Computed values

Crystal, Space group, Case, Functional, Remark, Result, experiment
Sr3HgHf2Zr2O12, R-3, -, DFT (r2SCAN), -, E_f -3.28 eV/atom, -
Mg2NiZnGeSi, No. 25, -, DFT (r2SCAN), -, density 4.70 g/cc; energy relative to competing phases 125 meV atom⁻¹; electronic density of states at the Fermi level N(EF) 0.30 per eV per atom, -
Mg4BeSi10O25, P2/c, -, DFT (r2SCAN), -, calculated bandgap energy 5.84 eV, -
Tl2HgS4, No. 82, -, an optimally tuned hybrid (PBE-based), -, optimally tuned αSR 20.3 %; Wannier spread Ω of the orbital used for tuning 2.53 Å², -
MgZn2O3, No. 44, -, G0W0 with spin-orbit coupling, -, calculated bandgap energy 3.83 eV, "MgZn2O3 (alloy, P63mc): band gap 3.99 eV (film, optical transmission)"
Li2VO3, No. 12, -, r2SCAN+U, -, G-modulus 81 GPa; modulus of elasticity in tension 198 GPa, -
Ca3Mg6SnGeSi3, No. 173, (10-10) surface plane, DFT (r2SCAN), -, E_surf 0.96 J m⁻², -
BaPbMnTiO6, R3m, -, r2SCAN+U, -, site magnetic moment (max.) 2.56 μ_B; saturation magnetisation μ_0M_s 0.00 T; ferromagnetic stabilization energy relative to the lowest competing magnetic order -9 meV per magnetic atom, -
Cs2Pd3PtSe6, R-3m, "temperature: 300, carriers: electrons, doping: 19", phonons at Γ and the response to a field (r2SCAN+rVV10), -, total (electronic + ionic) dielectric constant passed to AMSET 10.7; effective PO phonon energy ħω_PO 10 meV, -
ordered Sn0.5Ge0.5S, No. 11, -, r2SCAN+rVV10, -, G-modulus 22 GPa; modulus of elasticity in tension 53 GPa, -
SrNi2Si, R-3m, -, isotropic Eliashberg theory in r2SCAN, -, superconducting critical temperature Tc from the isotropic Eliashberg equations 0.0 K, -
marcasite-type OsP2, -, -, hybrid DFT (HSE06), -, calculated minimum direct band gap 1.81 eV, -
NiFeF4, Cmmm, temperature: 300, Boltzmann equation in r2SCAN+U, without scattering by spins, "mean phonon thermal conductivity κph at 300 K calculated using r2SCAN with a Hubbard U correction 9.50 W/mK; r2SCAN+U BTE phonon thermal conductivity κph in the direction of poorest heat conduction at 300 K 7.28 W/mK; lattice thermal conductivity anisotropy κ_max/κ_min at 300 K (r2SCAN+U, BTE) 1.82", -
Fe5CoB2, No. 31, (210) surface plane, DFT (r2SCAN), -, WF 4.23 eV, -
SiTe2, Fdd2, -, hybrid DFT (HSE06), -, calculated minimum direct band gap 2.01 eV; calculated band gap with SOC 1.93 eV; density 3.93 g/cc; energy relative to competing phases 8 meV atom⁻¹, "SiTe2 (CdI2 type, P-3m1): density 4.39 g/cm³ (pycnometry)"
Ta2IrB2, No. 127, -, DFT (r2SCAN), -, bulk modulus B0 314 GPa, -